crystal	symmetry	system	functional	result	experimental value
MgSc$_2$CSn	P4/mmm	-	WC	density of states N(E) averaged over approximately E$_F$ ± 0.2 eV 0.148 states/eV per atom	-
B2 FeCo	-	-	LDA	density of states N(E) averaged over approximately E$_F$ ± 0.2 eV 0.898 states/eV per atom; ⟨v$_F$⟩ 3.015 10⁵ m/s; spin polarization P close to the Fermi level -70.68 %; largest atomic spin magnetic moment 2.560 μB	ordered moment 3.05 μB (ordered CsCl type, for Fe, approximate)
ScAs	P63/mmc	on the lattice of ScSb	PBEsol	density of states N(E) averaged over approximately E$_F$ ± 0.2 eV 0.191 states/eV per atom; ⟨v$_F$⟩ 4.098 10⁵ m/s; arithmetic mean of the Voigt and Reuss shear moduli 35.67 GPa; Hill Young's modulus E$_H$ 80.21 GPa; elastic stiffness constant C$_{11}$ 78.63 GPa; elastic stiffness constant C$_{12}$ 13.98 GPa	-
In4C3	R-3m	+3% uniaxial strain along [11-20]	r²SCAN	density of states N(E) averaged over approximately E$_F$ ± 0.2 eV 0.026 states/eV per atom; strain energy per atom 7.122 meV per atom; axial stress under uniaxial loading (tensile positive) 4.501 GPa	-
D019 GaFe$_3$	P6$_3$/mmc	under uniaxial strain of +1% in the [0001] direction	r²SCAN	density of states N(E) averaged over approximately E$_F$ ± 0.2 eV 0.490 states/eV per atom; spin polarization P close to the Fermi level -32.06 %; largest atomic spin magnetic moment 2.521 μB	unstrained GaFe3 (Fm-3m): ordered moment 2.5 μB (for Fe)
PdYGeSi	Cmcm	+1% biaxial strain parallel to (010)	MS0	density of states N(E) averaged over approximately E$_F$ ± 0.2 eV 0.289 states/eV per atom	-
TiP	Fm-3m	-	PBEsol	density of states N(E) averaged over approximately E$_F$ ± 0.2 eV 0.630 states/eV per atom; ⟨v$_F$⟩ 5.265 10⁵ m/s; arithmetic mean of the Voigt and Reuss shear moduli 85.99 GPa; Hill Young's modulus E$_H$ 216.4 GPa; elastic stiffness constant C$_{11}$ 360.2 GPa; elastic stiffness constant C$_{12}$ 43.50 GPa	-
CrB-type NbB	Cmcm	+2% uniaxial strain along [100], other dimensions held	LDA	density of states N(E) averaged over approximately E$_F$ ± 0.2 eV 0.248 states/eV per atom; ⟨v$_F$⟩ 5.674 10⁵ m/s	-
Ga$_2$Ni$_4$GdLa	P$\bar{6}$m2	at 8 GPa	r²SCAN	density of states N(E) averaged over approximately E$_F$ ± 0.2 eV 0.517 states/eV per atom; spin polarization P close to the Fermi level 2.68 %; largest atomic spin magnetic moment 6.825 μB	-
Al$_2$PtTi	P4/mmm	-	LDA	density of states N(E) averaged over approximately E$_F$ ± 0.2 eV 0.366 states/eV per atom; ⟨v$_F$⟩ 3.890 10⁵ m/s	-
MnCrV$_2$	Fm$\bar{3}$m	-	PBEsol	density of states N(E) averaged over approximately E$_F$ ± 0.2 eV 0.622 states/eV per atom; ⟨v$_F$⟩ 4.551 10⁵ m/s; arithmetic mean of the Voigt and Reuss shear moduli 106.0 GPa; Hill Young's modulus E$_H$ 278.9 GPa; elastic stiffness constant C$_{11}$ 480.2 GPa; elastic stiffness constant C$_{12}$ 138.6 GPa	-
Ta$_3$Hf$_3$Si$_4$	Amm2	under uniaxial strain of +2% in the [100] direction	r²SCAN	density of states N(E) averaged over approximately E$_F$ ± 0.2 eV 0.285 states/eV per atom; strain energy per atom 4.244 meV per atom; axial stress under uniaxial loading (tensile positive) 4.182 GPa	-